First-principles data

compound & space group & case & method & remark & result & measured \\
\hline
WVO$_4$ & Cmmm, #65 & - & PET-OMat-S (machine-learned potential) & doubtful: it relaxed to a cell whose proportions differ from the given one's by over 8% & Voigt–Reuss–Hill shear modulus 80.40 GPa; E$_{Hill}$ 214.0 GPa; Poisson's ratio (Voigt–Reuss–Hill average) 0.331; longitudinal sound velocity v$_l$ (polycrystalline) 6.645 km/s; v$_t$ (polycrystal) 3.340 km/s; Debye temperature from elastic constants 494.4 K & - \\
YBaCuFeO$_5$ & P4mm, #99 & -1.5% [001] uniaxial strain & DFT (LDA) & - & volume 11.8 Å^3/atom & - \\
cubic GaP & - & -2% [110] uniaxial strain & DFT-r2SCAN & without LO-TO splitting & highest phonon wavenumber at q = 0 (without LO–TO splitting) 370 cm⁻¹ & unstrained GaP (zinc blende, F-43m): highest zone-centre phonon = 367 cm⁻¹ (Raman spectroscopy) \\
BiAgSeTe & R3m, #160 & - & PET-OMat-S+D3(BJ) (machine-learned potential) & - & bulk modulus B 58 GPa & - \\
HfZrPd$_2$Al$_2$ & P$\bar{6}$2m, #189 & - & PET-OMat-S (machine-learned potential) & - & ΔH$_f$ -0.76 eV per atom & - \\
Pb$_2$V$_2$O$_7$ & Fd$\bar{3}$m, #227 & - & PET-MAD-S 1.6 (machine-learned potential) & - & longitudinal sound velocity v$_l$ (polycrystalline) 5.380 km/s; v$_t$ (polycrystal) 2.747 km/s; Debye temperature from elastic constants 397.8 K & - \\
SnSi$_3$C$_2$Ge$_2$ & P3m1, #156 & - & DFT-PBE & - & electronic density of states near the Fermi level (within about 0.2 eV) 0.084 states/eV per atom & - \\
γ-TiCu & P4/nmm & at 4 GPa & rev-vdW-DF2 & - & electronic density of states near the Fermi level (within about 0.2 eV) 0.601 states/eV per atom; average band velocity magnitude at E$_F$ 3.821 10⁵ m/s & - \\
Co$_3$Al$_2$GeO$_8$ & Imm2, #44 & -1.5% [100] uniaxial strain & rigid-ion Morse (force field) & - & E(ε) − E(0) 1.513 meV atom⁻¹; uniaxial stress (+ tensile, − compressive) -3.323 GPa & - \\
WZrS4 & P-6m2 & - & PBE+D3(BJ) & - & crystal density 5.786 g/cm^3; ⟨d$_{NN}$⟩ 2.484 Å; lattice parameter along the a axis 3.329 Å; cell length c 12.06 Å; mean distance between the zirconium site and the 6 closest atoms 2.521 Å & - \\
HfAuGe & I4/mmm, #139 & - & PET-MAD-S 1.6 (machine-learned potential) & - & volume 18.0 Å^3/atom & - \\
W7Co & Cmmm & - & DFT (LDA) & - & electronic density of states near the Fermi level (within about 0.2 eV) 0.805 states/eV per atom; spin polarisation of the electronic states near the Fermi level -25.35 %; maximum local spin moment 1.085 μB & - \\